Computed values

G0W0 with spin-orbit coupling gives BaPb2Cl6 in P-62m a calculated band gap of 4.53 eV.
r²SCAN+D4 gives Al2 Bi3 Br7 I2 Te3 in No. 8 a density of 4.92 g/cm³ and an energy above competing phases of 23 meV/atom.
r²SCAN gives Al2 Pd1 Y1 in No. 63 an energy of formation of -0.84 eV per atom.
r²SCAN predicts that H8 Mn1 Pu1 in No. 118 has a net moment of 0.50 μB per atom.
As measured, Pb3O4 (Pbam) has a volume of 18.21 Å³/atom (240 K, diffraction). r²SCAN+rVV10 predicts that red lead in No. 2 has a volume of 17.6 Å³ per atom.
PBE gives Ga2 Li2 Pb1 Sn1 in No. 186 a density of 5.79 g/cm³, an energy above competing phases of 46 meV/atom, a cohesive energy of 2.61 eV/atom and a states at Fermi level of 0.164 per eV per atom.
In experiments on Ag1 Na1 O1 (I-4m2), the volume is 17.37 Å³/atom (diffraction). r²SCAN predicts that Ag1 Na1 O1 in No. 138 has a volume of 15.1 Å³ per atom.
PBE gives Co1 F6 Fe1 in No. 14 an energy of formation of -1.97 eV per atom.
r²SCAN+rVV10 predicts that thallium bismuth selenide in No. 227 (remark: the crystal is unstable) has an energy given off on taking up O2 of 3.11 eV per molecule.
r²SCAN gives SrBe2(PO4)2 in P-3 a volume of 11.9 Å³ per atom.
r²SCAN gives Mn3 Pt4 Rh1 in No. 139 a magnetisation μ0M in r2SCAN of 0.36 T.
r²SCAN gives Cs1 Cu1 Se4 in No. 2 a volume of 31.5 Å³ per atom.
r²SCAN gives P1 Si2 U7 in No. 107 a volume of 20.4 Å³ per atom.
r²SCAN+rVV10 predicts that Cu1 Na1 O6 Ru2 in No. 12 has a density of 5.08 g/cm³, an energy above competing phases of 112 meV/atom, a cohesive energy of 4.72 eV/atom and a states at Fermi level of 0.31 per eV per atom.
HSE06 gives Be1 F1 H1 in No. 53 a calculated band gap of 6.99 eV.
r²SCAN+rVV10 gives RbAuI3 in I4/mmm a net moment of 0.00 μB per atom.